Calculated properties

Sc₃IrGa₂AlGe₂ (Amm2) by r2SCAN => single-crystal elastic constant C44 68.5 GPa, single-crystal elastic constant C55 94.4 GPa, single-crystal elastic constant C66 93.8 GPa
Ca8In2SiN4 (Ibam) by r2SCAN => single-crystal elastic constant C11 93.4 GPa, single-crystal elastic constant C12 23.4 GPa, single-crystal elastic constant C13 20.3 GPa, single-crystal elastic constant C22 90.9 GPa, single-crystal elastic constant C23 18.8 GPa, single-crystal elastic constant C33 118 GPa
calcium molybdenum oxide (CaMo₂O₄) (Pmmn) by r2SCAN+U => single-crystal elastic constant C44 43.6 GPa, single-crystal elastic constant C55 49.3 GPa, single-crystal elastic constant C66 24.4 GPa
C₄H₈B₈N₂ (C2/c) by r2SCAN+rVV10 => single-crystal elastic constant C46 -0.4 GPa
Mg14CoVO16 (Pmmm) by r2SCAN+U => single-crystal elastic constant C11 318 GPa, single-crystal elastic constant C12 94.8 GPa, single-crystal elastic constant C13 95.7 GPa, single-crystal elastic constant C22 316 GPa, single-crystal elastic constant C23 98.7 GPa, single-crystal elastic constant C33 314 GPa
intermetallic LaNiSn (Pnma) by r2SCAN => single-crystal elastic constant C44 37.6 GPa, single-crystal elastic constant C55 29.1 GPa, single-crystal elastic constant C66 48.4 GPa
intermetallic TiMn₂Ga₄ (I4/mmm) by r2SCAN => single-crystal elastic constant C11 201 GPa, single-crystal elastic constant C12 78.6 GPa, single-crystal elastic constant C13 29.6 GPa, single-crystal elastic constant C33 166 GPa, single-crystal elastic constant C44 48.0 GPa, single-crystal elastic constant C66 98.3 GPa
ScRh2Ir (Cmmm) by r2SCAN => single-crystal elastic constant C11 418 GPa, single-crystal elastic constant C12 195 GPa, single-crystal elastic constant C13 101 GPa, single-crystal elastic constant C22 344 GPa, single-crystal elastic constant C23 173 GPa, single-crystal elastic constant C33 366 GPa
intermetallic La₂MgGa (Cmcm) by r2SCAN => single-crystal elastic constant C11 103 GPa, single-crystal elastic constant C12 24.8 GPa, single-crystal elastic constant C13 23.0 GPa, single-crystal elastic constant C22 94.4 GPa, single-crystal elastic constant C23 27.2 GPa, single-crystal elastic constant C33 83.3 GPa
Ca2B8O13(OH)2 (P-1) by r2SCAN => single-crystal elastic constant C45 -4.2 GPa, single-crystal elastic constant C46 2.6 GPa, single-crystal elastic constant C56 19.8 GPa
holmium vanadium oxide (HoVO₄) (I4₁/amd) by r2SCAN => single-crystal elastic constant C11 269 GPa, single-crystal elastic constant C12 52.8 GPa, single-crystal elastic constant C13 92.1 GPa, single-crystal elastic constant C33 334 GPa, single-crystal elastic constant C44 50.7 GPa, single-crystal elastic constant C66 19.6 GPa; vs experiment: C11 246.4 GPa, C33 310.5 GPa, C44 48.5 GPa, C66 16.1 GPa
K₃GdSi₂O₇ (P6₃/mcm) by r2SCAN => single-crystal elastic constant C11 152 GPa, single-crystal elastic constant C12 66.4 GPa, single-crystal elastic constant C13 57.1 GPa, single-crystal elastic constant C33 167 GPa, single-crystal elastic constant C44 45.2 GPa
C₉H₇N₃OS (P1̄) by r2SCAN+rVV10 => single-crystal elastic constant C24 3.1 GPa, single-crystal elastic constant C25 1.2 GPa, single-crystal elastic constant C26 2.7 GPa, single-crystal elastic constant C34 9.0 GPa, single-crystal elastic constant C35 0.9 GPa, single-crystal elastic constant C36 0.8 GPa
lanthanum gadolinium oxide (La₁₃Gd₃O₂₄) (C2) by r2SCAN => single-crystal elastic constant C44 53.7 GPa, single-crystal elastic constant C55 36.0 GPa, single-crystal elastic constant C66 50.5 GPa, single-crystal elastic constant C15 -0.4 GPa, single-crystal elastic constant C25 -0.2 GPa, single-crystal elastic constant C35 -0.5 GPa
Hf2Ni3Pt3 (Pmmm) by r2SCAN => single-crystal elastic constant C44 115 GPa, single-crystal elastic constant C55 123 GPa, single-crystal elastic constant C66 134 GPa
intermetallic La₈CoIr₂ (C2/m) by r2SCAN => single-crystal elastic constant C11 60.2 GPa, single-crystal elastic constant C12 36.6 GPa, single-crystal elastic constant C13 27.2 GPa, single-crystal elastic constant C22 70.5 GPa, single-crystal elastic constant C23 27.5 GPa, single-crystal elastic constant C33 54.4 GPa
TiV2Pd (Ama2) by r2SCAN => single-crystal elastic constant C44 94.4 GPa, single-crystal elastic constant C55 64.6 GPa, single-crystal elastic constant C66 63.8 GPa
8H-Ba₂CrTaO₆ by r2SCAN+U => single-crystal elastic constant C11 279 GPa, single-crystal elastic constant C12 85.5 GPa, single-crystal elastic constant C13 87.5 GPa, single-crystal elastic constant C33 294 GPa, single-crystal elastic constant C44 89.2 GPa
WTeCl₉ (P1̄) by r2SCAN+U+rVV10 => single-crystal elastic constant C24 0.1 GPa, single-crystal elastic constant C25 -0.3 GPa, single-crystal elastic constant C26 0.4 GPa, single-crystal elastic constant C34 -0.1 GPa, single-crystal elastic constant C35 -2.6 GPa, single-crystal elastic constant C36 -0.2 GPa
NbAsSe₅ (P2₁/m) by r2SCAN+rVV10 => single-crystal elastic constant C46 5.0 GPa
lithium tantalum oxide (Li₄TaO₅) (I4/m) by r2SCAN => single-crystal elastic constant C11 131 GPa, single-crystal elastic constant C12 48.5 GPa, single-crystal elastic constant C13 52.2 GPa, single-crystal elastic constant C33 318 GPa, single-crystal elastic constant C44 78.8 GPa, single-crystal elastic constant C66 51.7 GPa
Pt7Cu (Fm-3m) by r2SCAN => single-crystal elastic constant C11 340 GPa, single-crystal elastic constant C12 222 GPa, single-crystal elastic constant C44 90.4 GPa
intermetallic Ba₆PtAgIn (P312) by r2SCAN => single-crystal elastic constant C11 25.7 GPa, single-crystal elastic constant C12 12.3 GPa, single-crystal elastic constant C13 12.0 GPa, single-crystal elastic constant C33 22.5 GPa, single-crystal elastic constant C44 7.1 GPa, single-crystal elastic constant C15 1.7 GPa
Nb6SnBi (Pm-3) by r2SCAN => single-crystal elastic constant C11 268 GPa, single-crystal elastic constant C12 120 GPa, single-crystal elastic constant C44 42.4 GPa